Computed values

We ran MACE-MPA-0 (machine-learned potential) on Hf2PdNi3Al2 in P3m1 (-1% uniaxial strain parallel to [11-20]) and found that its volume per atom is 15.1 Å^3/atom.

We ran DFT-r2SCAN on Ir4Al5Ge in Cmmm and found that its volume per atom is 14.1 Å^3/atom.

Experiment gives unstrained RhSn2 (I4/mcm) a volume of 19.37 Å³/atom (diffraction). When RhSn2 in Cmce (+2% uniaxial strain parallel to [100]) is calculated with DFT-r2SCAN, the volume per atom is 20.7 Å^3/atom.

We ran DFT-PBEsol on BaAlCuS3 in Cmcm and found that its volume per atom is 19.5 Å^3/atom.

We ran PET-OMat-S (machine-learned potential) on Cu2CrSiSe4 in I-42m and found that its volume per atom is 21.9 Å^3/atom.

When SiIn in I-4m2 is calculated with DFT-PBEsol, the volume per atom is 20.5 Å^3/atom.

When Ti3RuCoCu in P4mm is calculated with DFT-PBEsol, the volume per atom is 13.6 Å^3/atom.

When Pb3CdS4 in Pmn21 is calculated with DFT-PBEsol, the volume per atom is 24.4 Å^3/atom.

When In2AsB2P5 in I-4m2 is calculated with PET-OMat-S (machine-learned potential) (remark: doubtful: it relaxed to a cell whose proportions differ from the given one's by over 8%), the volume per atom is 18.8 Å^3/atom.

In experiments on unstrained AgCNS (C2/c), the volume is 18.00 Å³/atom (293 K, diffraction). When AgCNS in C2/c (+3% uniaxial strain parallel to [100]) is calculated with DFT-PBEsol, the volume per atom is 17.3 Å^3/atom.

We ran r2SCAN-L on ZrIr3Ga2 in P4/mmm (at 5 GPa) and found that its volume per atom is 15.0 Å^3/atom.

When Ag2Se3 in Immm is calculated with MACE-MPA-0 (machine-learned potential), the volume per atom is 23.0 Å^3/atom.

We ran DFT-PBEsol on PbTaNbV2O11 in R3m (-1% (0001) biaxial strain) and found that its volume per atom is 14.9 Å^3/atom.

We ran MACE-MPA-0 (machine-learned potential) on CrPt6Cu in P4/mmm (P4/mmm order with 33% unlike pairs) and found that its volume per atom is 14.9 Å^3/atom.

When Ni2AgCu2Al5 in C2/m (-1.2% (010) biaxial strain) is calculated with DFT-r2SCAN, the volume per atom is 13.7 Å^3/atom.

We ran DFT-PBEsol on Y4BSeS2 in Imma (Imma-ordered, unlike-pair fraction 62%) and found that its volume per atom is 20.6 Å^3/atom.

When CdH2F4 in Fddd is calculated with PET-MAD-S 1.6 (machine-learned potential), the volume per atom is 10.2 Å^3/atom.

We ran DFT-r2SCAN on Ag4Hg2SiGeSe4Te4 in C2 and found that its volume per atom is 29.1 Å^3/atom.

When 3R-niobium disulfide (at 1 GPa) is calculated with rev-vdW-DF2, the volume per atom is 18.7 Å^3/atom.

When C10H12P2O4 in P-1 is calculated with r2SCAN+D3(BJ), the volume per atom is 10.5 Å^3/atom.

We ran DFT-r2SCAN on Ca4Bi4O8IBr3 in Cm and found that its volume per atom is 20.4 Å^3/atom.

When Pt2Si3 in P-4c2 is calculated with DFT-PBEsol, the volume per atom is 15.3 Å^3/atom.

We ran PET-MAD-S 1.6 (machine-learned potential) on CsLiCdSe2 in P2/c and found that its volume per atom is 28.9 Å^3/atom.

We ran DFT-PBEsol on Nb2Ir5Mn in Amm2 and found that its volume per atom is 14.4 Å^3/atom.